r²SCAN run on GdOSe in I4/mmm finished: formation energy from the elements = -2.74 eV/atom
r²SCAN run on SrLaCuO4 in I4mm, no spin finished: formation energy from the elements = -2.47 eV/atom
r²SCAN run on ordered RhSn0.5Ge0.5 in Pmmn, no spin finished: formation energy from the elements = -0.54 eV/atom
r²SCAN run on 3R-CaSi2 in R-3m finished: formation energy from the elements = -0.43 eV/atom; vs experiment: CaSi2 (C12, R-3m): formation enthalpy -151 kJ/mol, or -0.522 eV/atom (298 K)
r²SCAN run on Pb2GaF7 in P-1 finished: formation energy from the elements = -2.71 eV/atom
r²SCAN+rVV10 run on BaPd in Fm-3m finished: formation energy from the elements = -0.42 eV/atom
r²SCAN run on AuCu3-type TmPt3 finished: formation energy from the elements = -1.16 eV/atom; vs experiment: formation enthalpy -364 kJ/mol (give or take 0.022, by direct synthesis calorimetry)
r²SCAN+D4 run on ordered BSe0.5S0.5 in C2/m finished: formation energy from the elements = -0.34 eV/atom